Relaxed structures from a DFT study of Ni on Ge's site in GeO2 (P3121)

They can include metastable forms and reference structures, such as a clean host or a free molecule. Learned potentials proposed many of the starting structures, and made any amorphous part.

A periodic cell (Ge23NiO48, charge +1, atomic moments summing to 4.6 μB), relaxed in r2SCAN with forces of up to 0.31 eV/Å left:
72
Lattice="-4.9875 -8.6387 0 -9.9751 0 0 0 0 -11.3487" pbc="T T T"
O -9.242 -4.689 -10.875
O -1.734 -0.35 -10.859
O -4.22 -4.646 -10.837
O -6.727 -0.394 -10.828
O -13.767 -7.312 -9.979
O -6.316 -2.997 -9.956
O -8.795 -7.309 -9.944
O -11.257 -2.959 -9.926
Ge -10.25 -4.327 -9.476
Ni -7.764 -0.003 -9.46
Ge -2.759 -0.001 -9.459
Ge -5.261 -4.314 -9.437
O -6.262 -5.688 -8.994
O -11.304 -5.644 -8.961
O -3.802 -1.336 -8.977
O -8.777 -1.334 -8.94
O -6.729 -8.288 -8.055
O -11.722 -8.246 -8.088
O -9.212 -3.994 -8.074
O -4.26 -3.949 -8.035
Ge -6.098 -6.721 -7.563
Ge -3.61 -2.382 -7.565
Ge -11.081 -6.662 -7.537
Ge -8.6 -2.448 -7.518
O -9.409 -6.928 -7.079
O -4.415 -6.938 -7.083
O -6.914 -2.614 -7.073
O -1.938 -2.635 -7.073
O -6.916 -5.997 -6.175
O -9.435 -1.676 -6.177
O -4.426 -1.671 -6.167
O -11.918 -6.007 -6.139
Ge -8.583 -6.241 -5.667
Ge -3.625 -6.241 -5.662
Ge -6.088 -1.924 -5.657
Ge -1.14 -1.922 -5.67
O -9.232 -4.669 -5.203
O -4.247 -4.668 -5.181
O -6.752 -0.355 -5.2
O -1.753 -0.346 -5.192
O -13.784 -7.3 -4.258
O -8.789 -7.294 -4.264
O -11.281 -2.977 -4.264
O -6.296 -2.98 -4.26
Ge -12.744 -8.637 -3.782
Ge -7.752 -8.635 -3.785
Ge -10.243 -4.318 -3.792
Ge -5.254 -4.316 -3.773
O -11.282 -5.657 -3.307
O -6.29 -5.657 -3.301
O -8.792 -1.339 -3.304
O -3.794 -1.343 -3.308
O -11.738 -8.281 -2.366
O -6.743 -8.286 -2.375
O -9.236 -3.969 -2.383
O -4.242 -3.963 -2.363
Ge -11.073 -6.713 -1.911
Ge -6.124 -6.713 -1.896
Ge -8.609 -2.399 -1.902
Ge -3.59 -2.392 -1.904
O -9.411 -6.964 -1.403
O -4.445 -6.961 -1.389
O -6.927 -2.637 -1.427
O -1.924 -2.639 -1.394
O -11.899 -6.027 -0.491
O -6.924 -6.005 -0.491
O -9.399 -1.705 -0.478
O -4.419 -1.7 -0.495
Ge -8.597 -6.257 -0.002
Ge -3.61 -6.192 -0.046
Ge -6.087 -1.978 -0.031
Ge -1.108 -1.92 -0.002

A periodic cell (Ge23NiO48, charge +3, atomic moments summing to 1.1 μB), relaxed in r2SCAN with forces of up to 0.19 eV/Å left:
72
Lattice="-4.9875 -8.6387 0 -9.9751 0 0 0 0 -11.3487" pbc="T T T"
Ge -8.634 -6.226 -11.335
Ge -11.071 -1.938 -11.319
O -6.713 -0.333 -11.032
O -9.295 -4.662 -10.879
O -4.085 -4.438 -10.851
O -1.73 -0.361 -10.856
O -6.295 -2.907 -9.972
O -8.793 -7.271 -9.925
O -11.235 -2.94 -9.865
Ni -12.241 -8.61 -9.454
Ge -7.748 -8.606 -9.465
Ge -10.268 -4.349 -9.45
Ge -5.238 -4.252 -9.515
O -9.131 -0.129 -9.311
O -6.142 -5.71 -9.136
O -11.289 -5.717 -8.985
O -3.822 -1.292 -9.007
O -9.49 -1.188 -8.795
O -6.736 -8.218 -8.058
O -9.16 -4.122 -8.08
O -4.312 -3.919 -8.059
O -11.647 -8.257 -7.896
Ge -6.038 -6.655 -7.646
Ge -3.655 -2.354 -7.611
Ge -11.047 -6.623 -7.489
O -4.372 -6.89 -7.119
O -1.986 -2.606 -7.105
O -9.383 -6.943 -7.034
O -6.971 -2.869 -6.782
Ge -8.657 -3.281 -6.656
O -6.872 -5.893 -6.266
O -4.455 -1.632 -6.209
O -11.892 -5.886 -6.149
O -9.496 -1.847 -6.113
Ge -8.474 -6.3 -5.697
Ge -3.587 -6.214 -5.686
Ge -1.239 -1.905 -5.685
Ge -6.051 -1.934 -5.57
O -9.084 -4.568 -5.316
O -6.765 -0.378 -5.184
O -1.751 -0.298 -5.209
O -4.194 -4.645 -5.137
O -13.764 -7.26 -4.278
O -11.36 -3.011 -4.3
O -8.685 -7.198 -4.213
O -6.123 -2.893 -4.073
Ge -12.76 -8.623 -3.786
Ge -7.717 -8.616 -3.78
Ge -5.239 -4.364 -3.767
Ge -10.226 -4.253 -3.834
O -11.065 -5.752 -3.548
O -3.74 -1.375 -3.375
O -6.325 -5.645 -3.299
O -8.807 -1.319 -3.285
O -9.194 -3.954 -2.458
O -11.74 -8.235 -2.396
O -6.743 -8.312 -2.342
O -4.122 -4.035 -2.27
Ge -11.022 -6.677 -2.03
Ge -6.204 -6.71 -1.878
Ge -8.596 -2.386 -1.895
Ge -3.532 -2.295 -1.901
O -9.436 -6.981 -1.369
O -4.498 -6.776 -1.399
O -6.917 -2.684 -1.448
O -1.908 -2.665 -1.372
O -11.931 -5.692 -0.852
Ge -3.655 -5.324 -0.923
O -4.418 -1.642 -0.553
O -6.978 -5.943 -0.508
O -9.386 -1.746 -0.449
Ge -6.084 -1.955 -0.094

A periodic cell (Ge23NiO48, charge +3, atomic moments summing to 2.7 μB), relaxed in r2SCAN with forces of up to 0.16 eV/Å left:
72
Lattice="-4.9875 -8.6387 0 -9.9751 0 0 0 0 -11.3487" pbc="T T T"
Ge -8.643 -6.237 -11.334
Ge -11.061 -1.948 -11.302
O -6.734 -0.337 -11.075
O -9.31 -4.676 -10.879
O -4.109 -4.431 -10.853
O -1.723 -0.37 -10.853
O -6.303 -2.885 -9.967
O -8.802 -7.291 -9.93
O -11.237 -2.948 -9.851
Ni -12.069 -8.612 -9.455
Ge -7.736 -8.611 -9.462
Ge -5.254 -4.243 -9.51
Ge -10.275 -4.362 -9.445
O -8.954 -0.054 -9.383
O -6.161 -5.699 -9.13
O -11.289 -5.742 -8.981
O -3.829 -1.284 -8.999
O -9.304 -1.119 -8.866
O -6.718 -8.224 -8.063
O -9.161 -4.142 -8.079
O -4.325 -3.913 -8.057
O -11.684 -8.263 -7.837
Ge -6.034 -6.655 -7.648
Ge -3.664 -2.35 -7.604
Ge -11.062 -6.624 -7.466
O -4.369 -6.875 -7.118
O -1.998 -2.611 -7.099
O -9.393 -6.949 -7.03
O -6.978 -2.875 -6.779
Ge -8.668 -3.279 -6.665
O -6.873 -5.902 -6.266
O -4.469 -1.625 -6.208
O -11.9 -5.866 -6.135
O -9.502 -1.844 -6.124
Ge -8.476 -6.301 -5.699
Ge -3.596 -6.206 -5.676
Ge -1.243 -1.902 -5.687
Ge -6.064 -1.933 -5.568
O -9.093 -4.569 -5.324
O -6.771 -0.376 -5.175
O -1.757 -0.297 -5.21
O -4.202 -4.638 -5.126
O -13.775 -7.261 -4.276
O -11.362 -3.008 -4.302
O -8.692 -7.198 -4.214
O -6.131 -2.888 -4.069
Ge -12.771 -8.623 -3.782
Ge -7.724 -8.616 -3.781
Ge -5.247 -4.357 -3.757
Ge -10.238 -4.261 -3.844
O -11.084 -5.754 -3.545
O -3.739 -1.38 -3.373
O -6.332 -5.638 -3.293
O -8.813 -1.326 -3.286
O -9.208 -3.966 -2.466
O -11.753 -8.235 -2.392
O -6.752 -8.31 -2.343
O -4.125 -4.032 -2.263
Ge -11.037 -6.675 -2.026
Ge -6.21 -6.709 -1.878
Ge -8.606 -2.402 -1.903
Ge -3.527 -2.293 -1.895
O -6.928 -2.719 -1.459
O -9.45 -6.989 -1.367
O -4.505 -6.773 -1.4
O -1.91 -2.668 -1.355
Ge -3.666 -5.321 -0.918
O -11.942 -5.693 -0.843
O -4.433 -1.64 -0.559
O -6.988 -5.951 -0.505
O -9.381 -1.764 -0.45
Ge -6.1 -1.97 -0.116

A periodic cell (Ge23NiO48, charge +3, atomic moments summing to 4.5 μB), relaxed in r2SCAN with forces of up to 0.37 eV/Å left:
72
Lattice="-4.9875 -8.6387 0 -9.9751 0 0 0 0 -11.3487" pbc="T T T"
Ge -8.682 -6.223 -11.342
Ge -11.058 -1.958 -11.293
O -9.328 -4.661 -10.865
O -4.293 -4.294 -10.93
O -1.697 -0.364 -10.866
O -6.8 -0.338 -10.908
O -8.794 -7.286 -9.945
O -6.276 -2.674 -9.922
O -11.267 -2.958 -9.846
Ge -7.708 -8.584 -9.482
Ge -5.307 -4.139 -9.483
Ge -10.291 -4.362 -9.424
O -9.049 -0.048 -9.269
Ni -7.004 -0.797 -9.18
O -6.243 -5.574 -9.109
O -11.303 -5.737 -8.978
O -9.021 -1.265 -8.95
O -3.778 -1.27 -8.999
O -6.69 -8.172 -8.094
O -9.132 -4.094 -8.102
O -4.32 -3.865 -8.064
O -11.558 -8.433 -7.845
Ge -6.046 -6.593 -7.666
Ge -11.044 -6.747 -7.562
Ge -3.619 -2.321 -7.596
O -4.377 -6.822 -7.166
O -9.352 -6.943 -7.108
O -1.974 -2.62 -7.061
O -6.993 -2.8 -6.815
Ge -8.675 -3.274 -6.654
O -6.881 -5.874 -6.263
O -11.855 -6.05 -6.169
O -4.462 -1.596 -6.223
O -9.485 -1.831 -6.096
Ge -13.542 -6.251 -5.707
Ge -8.495 -6.301 -5.738
Ge -1.221 -1.888 -5.655
Ge -6.048 -1.921 -5.567
O -9.113 -4.572 -5.333
O -1.75 -0.278 -5.216
O -4.124 -4.666 -5.137
O -6.731 -0.375 -5.111
O -13.814 -7.307 -4.316
O -11.342 -2.993 -4.271
O -8.726 -7.192 -4.25
O -6.115 -2.931 -4.112
Ge -12.787 -8.628 -3.763
Ge -7.743 -8.596 -3.804
Ge -5.207 -4.385 -3.795
Ge -10.235 -4.267 -3.824
O -11.138 -5.726 -3.512
O -3.723 -1.393 -3.42
O -6.318 -5.643 -3.327
O -8.81 -1.351 -3.278
O -9.168 -3.993 -2.468
O -6.796 -8.288 -2.351
O -11.838 -8.2 -2.334
O -4.123 -4.018 -2.285
Ge -11.116 -6.639 -1.981
Ge -6.238 -6.69 -1.892
Ge -8.598 -2.42 -1.892
Ge -3.505 -2.285 -1.931
O -9.521 -6.968 -1.357
O -4.54 -6.741 -1.39
O -6.905 -2.698 -1.447
O -1.903 -2.664 -1.358
Ge -3.729 -5.28 -0.894
O -12.002 -5.629 -0.804
O -4.403 -1.549 -0.626
O -7.037 -5.923 -0.538
O -9.376 -1.795 -0.439
Ge -6.067 -1.838 -0.183

A periodic cell (Ge23NiO48, charge +6), relaxed in r2SCAN with forces of up to 0.21 eV/Å left:
72
Lattice="-4.9875 -8.6387 0 -9.9751 0 0 0 0 -11.3487" pbc="T T T"
Ge -8.632 -6.368 -11.343
Ge -11.057 -1.989 -11.301
O -4.643 -4.195 -11.014
O -9.447 -4.893 -10.803
O -1.621 -0.43 -10.741
O -12.612 -8.166 -10.379
Ge -11.121 -4.904 -10.346
O -6.882 -0.48 -10.183
O -8.922 -7.53 -10.067
O -11.624 -3.247 -10.141
O -6.263 -2.859 -9.705
Ge -2.802 -0.092 -9.469
O -11.769 -6.108 -9.237
Ge -5.25 -4.332 -9.221
O -6.159 -5.781 -9.068
O -3.817 -1.471 -9.014
O -8.698 -2.006 -8.734
Ni -6.946 -1.405 -8.621
O -8.921 -3.247 -8.283
O -6.956 -8.273 -7.983
O -4.101 -4.017 -7.969
O -11.589 -8.62 -7.66
Ge -11.261 -6.848 -7.675
Ge -6.158 -6.778 -7.572
Ge -3.474 -2.395 -7.547
O -9.538 -6.566 -7.378
O -4.513 -7.029 -7.052
O -1.791 -2.508 -7.075
O -6.89 -2.488 -6.825
O -7.038 -5.794 -6.366
Ge -8.576 -3.002 -6.447
O -11.991 -6.095 -6.278
O -4.289 -1.601 -6.185
Ge -8.682 -6.186 -5.897
O -9.4 -1.582 -5.903
Ge -13.63 -6.345 -5.672
Ge -1.184 -1.684 -5.635
Ge -5.866 -1.727 -5.464
O -9.175 -4.406 -5.401
O -4.162 -4.719 -5.154
O -1.766 -0.085 -5.233
O -6.541 -0.232 -4.885
O -8.905 -7.09 -4.414
O -11.379 -2.8 -4.263
O -13.831 -7.346 -4.236
O -6.15 -2.911 -4.179
Ge -7.825 -8.395 -3.875
Ge -5.234 -4.356 -3.84
Ge -10.302 -4.084 -3.805
Ge -12.747 -8.588 -3.626
O -11.282 -5.509 -3.455
O -3.83 -1.183 -3.445
O -6.36 -5.545 -3.265
O -8.653 -1.377 -3.128
O -6.905 -8.17 -2.379
O -9.214 -3.978 -2.445
O -4.107 -3.872 -2.314
O -11.96 -8.004 -2.143
Ge -11.06 -6.527 -2.032
Ge -3.464 -2.08 -2.001
Ge -6.229 -6.637 -1.88
Ge -8.539 -2.482 -1.772
O -9.477 -6.908 -1.459
O -1.857 -2.501 -1.485
O -4.498 -6.63 -1.401
O -6.882 -2.941 -1.303
Ge -3.78 -5.119 -0.99
O -12.012 -5.472 -0.637
O -4.454 -1.564 -0.611
O -6.989 -5.972 -0.44
O -9.329 -1.925 -0.296
Ge -5.714 -2.647 -0.083

A periodic cell (Ge23NiO48, charge +5, atomic moments summing to 0.6 μB), relaxed in r2SCAN with forces of up to 0.32 eV/Å left:
72
Lattice="-4.9875 -8.6387 0 -9.9751 0 0 0 0 -11.3487" pbc="T T T"
Ge -8.6 -6.343 -11.333
Ge -11.054 -1.986 -11.297
O -4.616 -4.188 -11.023
O -9.418 -4.863 -10.813
O -12.944 -8.258 -10.688
O -1.589 -0.418 -10.725
O -7.144 -0.481 -10.379
Ge -11.072 -4.894 -10.272
O -11.613 -3.242 -10.144
O -8.86 -7.49 -10.043
O -6.246 -2.864 -9.717
Ge -2.763 -0.071 -9.446
O -11.731 -6.052 -9.165
Ge -5.248 -4.319 -9.239
O -6.125 -5.788 -9.055
O -3.768 -1.458 -9.024
O -8.823 -2.318 -8.885
Ni -7.115 -1.401 -8.571
O -9.124 -3.443 -8.194
O -6.906 -8.259 -7.96
O -4.11 -4.009 -7.974
O -11.467 -8.606 -7.69
Ge -11.204 -6.886 -7.658
Ge -3.495 -2.386 -7.553
Ge -6.107 -6.76 -7.542
O -9.481 -6.503 -7.375
O -1.816 -2.509 -7.066
O -4.461 -7.02 -7.033
O -6.945 -2.531 -6.791
Ge -8.617 -3.032 -6.442
O -11.919 -6.067 -6.261
O -6.989 -5.797 -6.318
O -4.299 -1.623 -6.173
Ge -8.648 -6.182 -5.883
O -9.427 -1.593 -5.914
Ge -13.551 -6.323 -5.67
Ge -1.205 -1.7 -5.628
Ge -5.903 -1.709 -5.501
O -9.175 -4.428 -5.349
O -4.129 -4.704 -5.16
O -1.767 -0.095 -5.217
O -6.535 -0.211 -4.877
O -8.879 -7.072 -4.39
O -11.392 -2.823 -4.257
O -13.802 -7.315 -4.226
O -6.099 -2.862 -4.16
Ge -7.811 -8.382 -3.854
Ge -5.211 -4.327 -3.859
Ge -10.311 -4.11 -3.81
Ge -12.736 -8.574 -3.617
O -11.287 -5.527 -3.417
O -3.832 -1.145 -3.418
O -6.345 -5.514 -3.278
O -8.646 -1.369 -3.143
O -9.215 -3.983 -2.459
O -6.867 -8.146 -2.373
O -4.09 -3.858 -2.323
O -11.95 -8.009 -2.121
Ge -11.048 -6.533 -1.986
Ge -3.49 -2.069 -1.989
Ge -6.201 -6.6 -1.892
Ge -8.537 -2.487 -1.794
O -1.881 -2.481 -1.474
O -9.454 -6.92 -1.435
O -4.474 -6.607 -1.41
O -6.887 -2.95 -1.319
Ge -3.739 -5.105 -0.984
O -11.983 -5.476 -0.62
O -4.495 -1.537 -0.615
O -6.965 -5.94 -0.452
O -9.345 -1.927 -0.337
Ge -5.743 -2.633 -0.073

A periodic cell (Ge23NiO48, charge +5, atomic moments summing to 4.5 μB), relaxed in r2SCAN with forces of up to 0.61 eV/Å left:
72
Lattice="-4.9875 -8.6387 0 -9.9751 0 0 0 0 -11.3487" pbc="T T T"
Ge -8.602 -6.344 -11.327
Ge -11.04 -1.993 -11.284
O -12.738 -8.297 -10.969
O -4.606 -4.169 -11.025
O -9.426 -4.873 -10.793
O -1.57 -0.422 -10.719
O -6.953 -0.497 -10.587
Ge -11.082 -4.896 -10.26
O -8.856 -7.507 -10.053
O -11.619 -3.243 -10.134
O -6.225 -2.846 -9.694
Ge -2.754 -0.078 -9.448
O -11.753 -6.059 -9.169
Ge -5.235 -4.313 -9.249
O -6.145 -5.764 -9.053
O -3.752 -1.469 -9.027
O -8.815 -2.329 -8.89
Ni -7.185 -1.466 -8.518
O -9.197 -3.429 -8.148
O -6.912 -8.254 -7.962
O -4.105 -4.012 -7.973
O -11.498 -8.628 -7.749
Ge -11.239 -6.91 -7.66
Ge -6.138 -6.743 -7.547
Ge -3.498 -2.387 -7.545
O -9.515 -6.546 -7.367
O -4.499 -7.008 -7.021
O -1.827 -2.503 -7.032
O -6.964 -2.574 -6.768
Ge -8.648 -3.052 -6.437
O -11.945 -6.1 -6.257
O -7.03 -5.798 -6.32
O -4.333 -1.625 -6.183
Ge -8.685 -6.195 -5.883
O -9.424 -1.605 -5.87
Ge -13.58 -6.323 -5.666
Ge -1.208 -1.682 -5.605
Ge -5.927 -1.732 -5.497
O -9.21 -4.432 -5.357
O -1.778 -0.077 -5.209
O -4.127 -4.697 -5.147
O -6.569 -0.226 -4.909
O -8.901 -7.072 -4.379
O -13.821 -7.316 -4.222
O -11.387 -2.795 -4.224
O -6.107 -2.863 -4.139
Ge -7.819 -8.372 -3.843
Ge -5.204 -4.32 -3.844
Ge -10.309 -4.089 -3.791
Ge -12.741 -8.568 -3.628
O -11.293 -5.5 -3.417
O -3.817 -1.157 -3.416
O -6.335 -5.508 -3.268
O -8.647 -1.351 -3.112
O -9.185 -3.978 -2.459
O -6.875 -8.132 -2.365
O -4.077 -3.86 -2.313
O -11.917 -8 -2.161
Ge -11.049 -6.507 -1.99
Ge -3.465 -2.073 -1.983
Ge -6.2 -6.594 -1.881
Ge -8.518 -2.483 -1.78
O -1.859 -2.487 -1.465
O -9.459 -6.897 -1.434
O -4.472 -6.592 -1.408
O -6.862 -2.926 -1.299
Ge -3.738 -5.089 -0.973
O -11.977 -5.466 -0.615
O -4.452 -1.537 -0.604
O -6.968 -5.931 -0.445
O -9.327 -1.945 -0.316
Ge -5.733 -2.58 -0.047

A periodic cell (Ge23NiO48, charge +4), relaxed in r2SCAN with forces of up to 0.85 eV/Å left:
72
Lattice="-4.9875 -8.6387 0 -9.9751 0 0 0 0 -11.3487" pbc="T T T"
Ge -11.045 -1.905 -11.324
O -6.76 -0.254 -10.958
O -9.275 -4.657 -10.904
O -4.103 -4.405 -10.848
O -1.692 -0.335 -10.841
O -8.801 -7.274 -9.955
O -6.324 -2.874 -9.941
O -11.076 -2.864 -9.809
Ni -12.493 -8.324 -9.57
Ge -7.754 -8.599 -9.47
Ge -5.256 -4.226 -9.513
Ge -10.203 -4.371 -9.448
O -6.175 -5.679 -9.147
O -9.173 -0.25 -9.115
O -11.267 -5.731 -9.033
O -3.793 -1.311 -9.027
O -9.461 -1.309 -8.612
O -6.728 -8.207 -8.08
O -9.111 -4.183 -8.071
O -4.319 -3.917 -8.06
O -11.806 -8.297 -8.004
Ge -6.067 -6.63 -7.664
Ge -11.044 -6.699 -7.568
Ge -3.657 -2.353 -7.613
O -4.397 -6.883 -7.151
O -9.391 -7.018 -7.078
O -1.991 -2.626 -7.094
O -6.948 -2.898 -6.746
Ge -8.625 -3.326 -6.647
O -6.906 -5.902 -6.277
O -11.878 -6.015 -6.192
O -9.49 -1.855 -6.176
O -4.446 -1.607 -6.22
Ge -8.506 -6.348 -5.726
Ge -13.56 -6.246 -5.709
Ge -1.24 -1.91 -5.687
Ge -6.026 -1.935 -5.557
O -9.104 -4.607 -5.328
O -6.746 -0.376 -5.175
O -1.735 -0.302 -5.211
O -4.14 -4.661 -5.146
O -13.777 -7.288 -4.301
O -11.315 -3.002 -4.294
O -8.704 -7.224 -4.23
O -6.068 -2.89 -4.06
Ge -12.758 -8.628 -3.784
Ge -7.707 -8.617 -3.78
Ge -5.195 -4.373 -3.777
Ge -10.212 -4.271 -3.827
O -11.083 -5.754 -3.544
O -3.72 -1.379 -3.364
O -6.292 -5.647 -3.323
O -8.799 -1.342 -3.312
O -9.173 -3.966 -2.455
O -11.779 -8.233 -2.351
O -6.736 -8.304 -2.343
O -4.113 -4.011 -2.261
Ge -11.045 -6.664 -2.016
Ge -6.175 -6.703 -1.897
Ge -8.585 -2.39 -1.906
Ge -3.557 -2.265 -1.867
O -9.446 -6.976 -1.386
O -4.478 -6.766 -1.391
O -6.907 -2.62 -1.423
O -1.941 -2.667 -1.311
Ge -3.661 -5.296 -0.918
O -11.936 -5.68 -0.826
O -6.972 -5.937 -0.537
O -9.369 -1.712 -0.47
O -4.452 -1.579 -0.531
Ge -8.621 -6.227 -0.014
Ge -6.108 -1.907 -0.042

A periodic cell (Ge53NiO108, charge -2, atomic moments summing to 1.9 μB), relaxed in r2SCAN:
162
Lattice="7.4813 -4.3193 -11.3487 0 8.6387 -11.3487 7.4813 4.3193 11.3487" pbc="T T T"
O 8.076 2.557 -17.487
Ge 6.399 2.392 -17.032
O 5.741 3.954 -16.546
O 6.15 1.337 -15.632
O 3.694 5.657 -15.647
O 8.672 5.662 -15.631
Ge 7.195 0.009 -15.142
Ge 4.736 4.332 -15.145
Ge 9.697 4.324 -15.127
O 6.171 7.302 -14.656
O 8.646 3.007 -14.625
O 11.17 7.31 -14.621
O 8.205 0.39 -13.748
O 5.734 4.696 -13.738
O 10.696 4.689 -13.714
Ge 8.834 1.946 -13.225
Ge 11.358 6.242 -13.224
Ge 6.312 6.277 -13.213
O 8.002 6.032 -12.752
O 5.537 1.726 -12.75
O 3.082 6.053 -12.727
O 8.016 2.689 -11.847
O 10.517 6.938 -11.834
O 5.523 6.992 -11.825
Ge 8.838 6.712 -11.359
Ge 8.805 -1.839 -11.336
Ge 6.346 2.438 -11.344
Ge 3.803 6.919 -11.314
O 8.166 -0.194 -10.979
O 5.708 4.009 -10.888
O 13.198 8.227 -10.866
O 8.238 8.286 -10.855
O 3.188 8.467 -10.939
O 10.727 3.914 -10.838
O 13.583 5.562 -9.955
O 3.672 5.748 -9.962
O 8.675 5.654 -9.952
O 8.445 -2.741 -9.932
O 11.141 1.268 -9.916
O 6.15 1.399 -9.933
Ge 7.205 0.037 -9.52
Ge 9.712 4.324 -9.457
Ge 4.684 4.409 -9.5
Ge 7.218 8.643 -9.454
Ge 12.225 8.647 -9.462
Ni 1.993 8.699 -9.43
O 6.092 -1.216 -8.962
O 3.666 3.047 -9
O 8.661 3.004 -8.963
O 1.06 7.087 -9.044
O 6.196 7.302 -8.975
O 11.163 7.337 -8.949
O 8.204 0.376 -8.09
O 5.72 4.691 -8.087
O 10.712 4.702 -8.05
O 8.245 9.001 -8.06
O 13.221 9.06 -8.07
O 3.234 8.8 -7.941
Ge 6.389 -2.323 -7.618
Ge 8.839 1.928 -7.574
Ge 3.865 1.987 -7.604
Ge 1.361 6.194 -7.621
Ge 6.332 6.254 -7.566
Ge 11.351 6.267 -7.559
O 8.037 -2.585 -7.084
O 5.528 1.727 -7.088
O 10.511 1.697 -7.075
O 8.009 6.01 -7.068
O 13.019 6.026 -7.071
O 3.011 5.875 -7.033
O 5.553 -1.67 -6.192
O 10.575 -1.729 -6.178
O 3.029 2.629 -6.185
O 8.025 2.629 -6.171
O 13.017 2.603 -6.174
O 5.512 6.924 -6.159
O 10.511 6.947 -6.162
Ge 3.888 -1.914 -5.694
Ge 8.904 -1.931 -5.695
Ge 1.356 2.382 -5.699
Ge 6.35 2.395 -5.677
Ge 11.347 2.373 -5.675
Ge 3.817 6.699 -5.71
Ge 8.837 6.71 -5.678
O 3.229 -0.36 -5.202
O 8.26 -0.364 -5.185
O 0.728 3.939 -5.18
O 10.72 3.944 -5.184
O 5.722 3.959 -5.178
O 3.25 8.267 -5.15
O 8.208 8.275 -5.183
O 1.166 1.315 -4.303
O 6.184 1.322 -4.287
O 11.158 1.317 -4.273
O 8.668 5.65 -4.274
O 3.681 5.673 -4.261
O 6.183 9.986 -4.253
Ge 2.219 0.002 -3.794
Ge 7.22 -0.017 -3.802
Ge 12.212 -0.007 -3.779
Ge 4.691 4.321 -3.783
Ge 9.712 4.322 -3.785
Ge 7.221 8.655 -3.764
O 3.676 2.974 -3.302
O 8.667 2.996 -3.294
O 13.609 3.014 -3.309
O 6.181 7.321 -3.277
O 11.16 7.327 -3.305
O 8.675 11.62 -3.297
O 3.238 0.381 -2.41
O 8.212 0.367 -2.387
O 13.22 0.383 -2.384
O 5.723 4.681 -2.389
O 10.724 4.702 -2.389
O 8.266 9.003 -2.386
Ge 3.808 1.948 -1.853
Ge 8.836 1.934 -1.891
Ge 13.864 1.954 -1.913
Ge 6.348 6.245 -1.888
Ge 11.348 6.276 -1.899
Ge 8.899 10.576 -1.881
O 0.59 1.82 -1.489
O 5.5 1.716 -1.4
O 10.511 1.7 -1.407
O 3.023 6.012 -1.383
O 8.024 6.013 -1.397
O 5.539 10.31 -1.379
O 8.005 2.63 -0.5
O 13.019 2.629 -0.509
O 2.998 2.762 -0.523
O 5.523 6.909 -0.477
O 10.512 6.95 -0.498
O 8.023 11.242 -0.507
Ge 6.33 2.386 0.001
Ge 11.353 2.386 -0.013
Ge 3.859 6.65 0.037
Ge 8.84 6.719 0.003
Ge 6.383 10.977 0.037
O 5.712 3.947 0.521
O 10.711 3.95 0.476
O 8.2 8.271 0.512
O 6.194 1.343 1.415
O 11.168 1.325 1.383
O 8.664 5.645 1.393
Ge 4.678 4.228 1.936
Ge 9.714 4.324 1.886
Ge 7.208 8.62 1.943
O 3.68 2.88 2.411
O 8.678 2.994 2.384
O 6.153 7.26 2.361
O 5.709 4.642 3.316
O 10.729 4.725 3.27
O 8.167 8.876 3.396
Ge 3.837 1.719 3.773
Ge 8.851 1.936 3.79
Ge 6.346 6.214 3.767
O 5.556 1.659 4.269
O 10.53 1.709 4.263
O 8.017 5.968 4.268
O 8.027 2.62 5.189
Ge 6.341 2.374 5.659
O 5.741 3.952 6.171
